Computed values

InAlSe2 (space group Cm)
functional: HSE06
calculated energy gap: 1.37 eV

Al₃Cr (space group I4/mmm)
functional: HISS
remark: not the ground state
calculated energy gap: 0.00 eV

Ba3HfTi2P6 (space group C2/m)
functional: LDA
calculated energy gap: 0.00 eV

Be₂SSe (space group P-4m2), at 4.5 GPa
functional: r²SCAN
calculated energy gap: 2.86 eV

MoPt₂Ta₄W (space group Amm2)
functional: HSE12s+SOC
calculated energy gap: 0.00 eV

As₂Na₄Zn (space group R-3m), -2.4% (0001) biaxial strain, out-of-plane dimension fixed
functional: HSE06
calculated energy gap: 1.22 eV

BaLiSi (space group P6₃/mmc)
functional: HSE06
calculated energy gap: 0.00 eV

TePI (space group P3m1)
functional: DSH
calculated energy gap: 1.15 eV

AlIrTiW (space group F-43m), with the lattice vectors of NbIrTiAl
functional: vdW-DF-C09
calculated energy gap: 0.00 eV

InS₃Sb (space group Cmc2₁), with the lattice vectors of InSbSe₃
functional: rVV10
calculated energy gap: 0.57 eV

β-cristobalite-type GeO2 (space group I-42d), +3% biaxial strain in the (001) plane, other dimensions held
functional: PBEsol
calculated energy gap: 3.55 eV
experiment: unstrained GeO2 (rutile, P42/mnm): band gap = 4.68 eV (10 K, optical absorption)

Cs2PdH2 (space group I4/mmm)
functional: DD-PBE0
calculated energy gap: 2.55 eV